Computed values

Crystal & Space group & Case & expt. & Theory & Remark & Result \\
\hline
TiSn2O6 & P42/mnm & - & - & r²SCAN+U & - & magnetization M 0.00 μB/atom \\
Hg$_{2}$Ir$_{2}$O$_{7}$ & Fd$\bar{3}$m & - & - & DFT (r2SCAN) & - & density 11.21 g/cm3; formation energy with respect to competing phases -39 meV/atom; E$_{coh}$ 3.87 eV per atom; electronic density of states at the Fermi level N(E$_{F}$) 0.44 per eV per atom \\
Si$_{4}$TeS$_{3}$ & P$\bar{1}$ & - & - & r²SCAN+D4 & - & density 3.26 g/cm3; formation energy with respect to competing phases 431 meV/atom \\
In$_{2}$GeTe(110) & I$\bar{4}$2d & - & - & r²SCAN+rVV10 & - & electron affinity (semilocal DFT) 4.39 eV; semilocal ionization energy 4.78 eV \\
C36 ZrFe$_{2}$ & P6$_{3}$/mmc & - & ZrFe2 (Fd-3m): bulk modulus 148.2 GPa & DFT (r2SCAN) & - & bulk modulus K 135 GPa \\
MnTa2O6 & P42/mnm & (110) surface & - & r²SCAN+U+rVV10 & - & electron affinity (semilocal DFT) 4.45 eV; semilocal ionization energy 6.70 eV \\
MoNi2Rh & Pmm2 & - & - & DFT (r2SCAN) & - & bulk modulus K 264 GPa \\
ZrTi$_{2}$(11$\bar{2}$1) & P6/mmm & - & - & DFT-LDA & - & γ$_{surf}$ 2.19 J m-2 \\
TaIr & Pmma & - & - & DFT (r2SCAN) & - & density 19.55 g/cm3; formation energy with respect to competing phases 10 meV/atom; E$_{coh}$ 8.18 eV per atom; electronic density of states at the Fermi level N(E$_{F}$) 0.71 per eV per atom \\
Mn2Fe3Ga3 & C2/m & - & - & DFT (r2SCAN) & 57% if the elements aren't told apart & percentage area of the main crystallographic form in the equilibrium habit 31 % \\
Y3In5 & Cmcm & - & - & DFT (r2SCAN) & - & E$_{f}$ -0.62 eV per atom \\
InOF (indium oxyfluoride) & Fddd & - & - & hybrid DFT (HSE06) & or more & smallest HSE06 direct gap between the first and second conduction bands near the band edge 3 eV \\
Ca2In & Pnma & (101) surface & - & DFT (PBEsol) & - & vacuum work function 3.20 eV \\
Ti2NbC3 & P-3m1 & (10-12) surface & - & the study of adsorption in HSE06 (starting from r²SCAN's structures) & - & adsorption energy E$_{ads}$ of H at the HSE06 level -0.41 eV \\
Rb$_{3}$ScV$_{2}$O$_{8}$(0001) & P$\bar{3}$m1 & - & - & DFT (r2SCAN) & may be polar & γ$_{surf}$ 0.71 J m-2 \\
Zr$_{5}$N$_{2}$(71$\bar{1}$) & C2/c & - & - & r²SCAN+rVV10 & - & vacuum work function 3.28 eV \\
NaInSe2 & I-42d & (110) surface & - & DFT (r2SCAN) & - & ΔE$_{ads}$ of undissociated CH$_{4}$ at the r²SCAN level -0.14 eV \\
cubic perovskite strontium ferrate(IV) & Pm$\bar{3}$m & - & - & r²SCAN+rVV10 & - & elongation ratio of the Wulff shape 1; flatness of the Wulff polyhedron 1; average surface energy γ$_{avg}$ of the Wulff particle 1.305 J m-2; E$_{f}$ of a 5 nm nanoparticle -2.241 eV per atom; degree of sphericity of the equilibrium crystal habit 0.96 \\
Cu2HgSnTe3Se & Cm & - & - & DFT (r2SCAN) & - & density 6.54 g/cm3; formation energy with respect to competing phases 15 meV/atom; E$_{coh}$ 2.82 eV per atom \\
Zr$_{2}$TaTe$_{6}$ & C2/m & - & - & r²SCAN+D4 & - & shear elastic modulus 19 GPa; E 47 GPa \\
tetragonal barium peroxide & I4/mmm & - & volume 16.33 Å³/atom (diffraction) & hybrid DFT (HSE06) & - & mean atomic volume 16.6 A^3/atom \\
FeGa$_{2}$F$_{9}$ & P$\bar{3}$c1 & - & - & HSEsol & - & mean atomic volume 12.1 A^3/atom \\
monoclinic perovskite bismuth scandate & - & - & - & HSE06, of the electrons alone, at long wavelengths & - & birefringence δ 0.091; refractive index (RI) 2.196 \\
Ti$_{2}$V$_{4}$O$_{9}$ & P$\bar{3}$c1 & - & - & r²SCAN+rVV10 & - & bulk modulus K 224 GPa \\
Ca$_{2}$HgZnS$_{4}$ & I$\bar{4}$2m & - & - & DFT (r2SCAN) & - & E$_{f}$ -1.32 eV per atom \\
AlB2-type magnesium diboride(0001) & - & - & - & DFT (r2SCAN) & on (0001), next to B and Mg, at a higher saddle than the lowest, with the bond at 1.81 Å & energy of the N$_{2}$ dissociation transition state with the r2SCAN functional 1.108 eV \\
orthorhombic SiAs2 & Pbam & (010) surface & - & r²SCAN+D4 & - & γ$_{surf}$ 0.15 J m-2 \\
YSeI & Pmmn & - & - & r²SCAN+rVV10 & - & density 4.65 g/cm3; formation energy with respect to competing phases -10 meV/atom; E$_{coh}$ 4.78 eV per atom \\
ZrNb2C3 & Immm & rich: C & - & DFT (PBEsol) & - & E$_{surf}$ for the lowest-energy termination of the most easily formed face in the C-rich limit 1.73 J m-2; WF of the most easily formed facet in its most stable termination at the carbon-rich chemical potential limit 3.54 eV \\
Fe11O12 & P-1 & - & - & r²SCAN+U+rVV10 & - & density 5.69 g/cm3; formation energy with respect to competing phases 34 meV/atom \\
PtSe & P4$_{2}$/mmc & - & - & RPBE & +3.36 eV on another face & RPBE-calculated ΔE$_{ads}$(O) − ΔE$_{ads}$(CO) 3.64 eV \\
TlTaWO6 & Ima2 & - & - & r²SCAN+rVV10 & - & density 7.92 g/cm3; formation energy with respect to competing phases -18 meV/atom; E$_{coh}$ 6.46 eV per atom \\